Calculations on Br6 Cr1 Cs1 Mn1 (R3) with r2SCAN+U+rVV10 yield a maximum magnetic moment on an individual atom of 4.50 μB, a magnetisation μ0M of 0.34 T and an energy gain of the FM state over the most stable alternative spin configuration of 28 meV per magnetic atom.

When B2 Co3 Dy1 (P6/mmm) is measured, the saturation moment per atom is 1.267 μB (5 K, SQUID magnetometry). Calculations on B2 Co3 Dy1 (P6/mmm) with r²SCAN (remark: 4f moments left out) yield a maximum magnetic moment on an individual atom of 0.60 μB, a magnetisation μ0M of 0.00 T, a magnitude of the spin polarization at the Fermi level of 0.0 % and an energy gain of the FM state over the most stable alternative spin configuration of -16 meV per magnetic atom.

Calculations on polar lithium osmate with r²SCAN yield a maximum magnetic moment on an individual atom of 1.03 μB, a magnetisation μ0M of 0.00 T and an energy gain of the FM state over the most stable alternative spin configuration of -229 meV per magnetic atom.

Calculations on As3 Cs1 Cu2 Ti2 (P-4m2) with r²SCAN yield a maximum magnetic moment on an individual atom of 0.26 μB, a magnetisation μ0M of 0.04 T, a magnitude of the spin polarization at the Fermi level of 18 % and an energy gain of the FM state over the most stable alternative spin configuration of 0.0 meV per magnetic atom.

Experimentally, CrSBr (Pmmn) has an ordered moment of 3.09 μB (for Cr, at 1.8 K, by neutron diffraction, on a powder). Experimentally, CrSBr (orthorhombic layered van der Waals, Pmmn) has a saturation moment per atom of 0.9167 μB (single crystal, in a saturating field, magnetization). With r2SCAN+rVV10, we obtain for chromium sulfide bromide (P42/mmc) (remark: the magnetic order is undecided) a maximum magnetic moment on an individual atom of 2.80 μB, a magnetisation μ0M of 0.55 T and an energy gain of the FM state over the most stable alternative spin configuration of 1 meV per magnetic atom.

With r²SCAN, we obtain for Ba1 P2 Tc2 (I4/mmm) (remark: the magnetic order is undecided) a maximum magnetic moment on an individual atom of 0.25 μB, a magnetisation μ0M of 0.07 T, a magnitude of the spin polarization at the Fermi level of 19 % and an energy gain of the FM state over the most stable alternative spin configuration of 3 meV per magnetic atom.

Calculations on Ca1 Fe2 P2 (I4/mmm) with r²SCAN yield a maximum magnetic moment on an individual atom of 2.21 μB, a magnetisation μ0M of 0.00 T, a magnitude of the spin polarization at the Fermi level of 0.0 % and an energy gain of the FM state over the most stable alternative spin configuration of -62 meV per magnetic atom.

With r²SCAN, we obtain for Ca2 H6 Li1 Rh1 (Fm-3m) a maximum magnetic moment on an individual atom of 0.34 μB, a magnetisation μ0M of 0.00 T, a magnitude of the spin polarization at the Fermi level of 0.0 % and an energy gain of the FM state over the most stable alternative spin configuration of -13.8 meV per magnetic atom.